DFT results

formula & space group & case & method & remark & result & measured \\
\hline
orthorhombic Mg8AuAl2 & Immm & - & PBEsol & - & density of states within about 0.4 eV of the Fermi level 0.356 states/eV per atom & - \\
monoclinic La2NiAgZn & P21/m & (010)-oriented surface, 6.7 Å film & PET-OMat-S (machine-learned potential) & - & surface energy 0.85 J/m² & - \\
rhombohedral GeBi2Te4 & R-3m & cobalt-for-bismuth substitution, 1 in 8 & r2SCAN+rVV10 & - & lattice constant a 4.307 Å; lattice constant c 41.50 Å; mean distance from the doped site to its 6 nearest neighbours 2.668 Å; change in volume per atom -2.617 % & - \\
hexagonal Mn4GaC2As & P-6m2 & (11-20)-oriented surface, 5.8 Å film & LDA & - & net moment 0.91 μB per atom & - \\
Nb4WSi3 & I4/mcm & (101) surface, 11.2 Å film & HISS & - & calculated band gap 0.00 eV & - \\
Fe3Ir8 & C2/m & - & PBEsol & - & volume 13.3 Å³ per atom & - \\
trigonal IrCo4Ni3 & P3m1 & (11-20)-oriented surface, 3.8 Å film & PBEsol & - & surface energy 2.79 J/m² & - \\
Mn2TiS4 & Cm & - & PBEsol+DMFT & - & largest lasting moment of a d shell in the paramagnet 2.257 μB; largest instantaneous moment of a d shell 2.761 μB & - \\
monoclinic Sr3MgHf2Zr2Sb8 & C2/m & - & PBEsol & - & energy of formation -0.67 eV per atom & - \\
alpha-AgGaO2 & - & palladium-for-gallium substitution, 1 in 7 & PBEsol+U & - & net spin moment of the cell 0.926 μB; largest spin moment on one atom 0.464 μB & - \\
tetragonal Ta4VGe3 & I4/mcm & (100)-oriented surface, 10.0 Å film & r2SCAN & - & mean distance to the nearest neighbour 2.593 Å; distance between the film's outermost nuclei 9.140 Å; shortest distance between two atoms 2.503 Å & - \\
tetragonal GdCu2Si2 & I4/mmm & (100)-oriented surface, 4.0 Å film & r2SCAN & - & work function 4.03 eV & - \\
tetragonal MgPt5Ag2 & I4/mmm & (100)-oriented surface, 7.9 Å film & vdW-DF3-opt1 & doubtful: it includes the strain energy of another functional's geometry & surface energy 1.91 J/m² & - \\
orthorhombic Ni5Al3 & Cmmm & silver-for-nickel substitution (next to 6 Al and 7 Ni), 1 in 20 & OFR2 & doubtful: it includes the strain energy of another functional's geometry & substitution energy 1.60 eV & - \\
trigonal Ti2S3 & P-31c & neutral missing titanium atom (site 3 of 3), 40-atom cell, Ti-rich & r2SCAN+D3(BJ) & - & defect formation energy 3.84 eV & - \\
trigonal Na2ThAs2 & P-3m1 & neutral missing arsenic atom, 45-atom cell, from the pure elements & HSE06 & doubtful: it includes the strain energy of another functional's geometry & defect formation energy 3.94 eV & - \\
tetragonal TlInF3 & I4/mmm & (101)-oriented surface, 12.7 Å film & HISS & doubtful & work function 4.27 eV & - \\
tetragonal MoCo2Al & P4/mmm & - & EAM (force field) & doubtful: it relaxed to a cell whose proportions differ from the given one's by over 8% & lowest optical phonon at the zone centre (negative if imaginary) 168.9 cm⁻¹ & - \\
orthorhombic MnCo2 & Cmcm & (010)-oriented surface, 19.0 Å film & r2SCAN & doubtful & net moment 2.23 μB per atom & - \\
monoclinic Pd2SnTe3Se3 & Cm & neutral hydrogen at an interstitial site, 27-atom cell & r2SCAN & - & density of states within about 0.4 eV of the Fermi level 0.415 states/eV per atom & - \\
Al4PAs3 & P3m1 & (11-20) surface, 9.9 Å film & PBEsol & - & electron affinity 3.99 eV & - \\
Nb2Se3 & P3m1 & sheet, 1 layer & optB88-vdW & - & density of states within about 0.2 eV of the Fermi level 0.493 states/eV per atom & - \\
tilasite (CaMgAsO4F) & - & - & HSE06 & - & lattice constant a 6.723 Å; lattice constant b 8.949 Å; lattice constant c 7.119 Å & a = 6.691, b = 8.958, c = 7.577 Å (powder X-ray diffraction, on the paper's own axes) \\
rhombohedral Ti2W3 & R-3m & (0001)-oriented surface, 4.6 Å film & r2SCAN & - & mean distance to the nearest neighbour 2.467 Å; distance between the film's outermost nuclei 3.306 Å; shortest distance between two atoms 2.408 Å & - \\
monoclinic ZrTaIr2Si2 & P21/m & aluminum-for-silicon substitution (9-fold site), 1 in 8 & HSE06 & - & density of states within about 0.4 eV of the Fermi level 0.371 states/eV per atom & - \\
tetragonal NbCuAl & I4mm & (110)-oriented surface, 4.1 Å film & r2SCAN & - & density of states within about 0.2 eV of the Fermi level 0.762 states/eV per atom & - \\
tetragonal Mg2Pt & I4/mcm & manganese-for-magnesium substitution, 1 in 16 & PBEsol & - & density of states within about 0.4 eV of the Fermi level 0.338 states/eV per atom; spin polarisation near the Fermi level -7.41 %; net spin moment of the cell 4.322 μB; largest spin moment on one atom 3.964 μB & - \\
ScPSe & P4/nmm & As substituting for P, 12.5% As & PBEsol & doubtful: differences from other cells or methods may come from unequal k-meshes, smearings or other settings & mean distance from the doped site to its 8 nearest neighbours 2.709 Å & - \\
rhombohedral Co3Ga4 & R-3m & - & v2-sregTM & - & density of states within about 0.2 eV of the Fermi level 0.716 states/eV per atom & - \\
tetragonal Ti2PtNiGe2 & P-4m2 & neutral germanium antisite on the nickel site, 24-atom cell & r2SCAN & doubtful: the moment doesn't fit the electron count, so bands are partly filled on this k-mesh & net spin moment of the cell 3.364 μB; largest spin moment on one atom 0.537 μB & - \\
delafossite CuGaO2 & R-3m & Na substituting for Ga, 25% Na & CAM-B3LYP & - & calculated gap between filled and empty levels 1.831 eV; net spin moment of the cell 2 μB; largest spin moment on one atom 0.496 μB & - \\
tetragonal CoNi2Al2 & I4/mmm & (001)-oriented surface, 14.4 Å film & EAM (force field) & - & surface energy 1.99 J/m² & - \\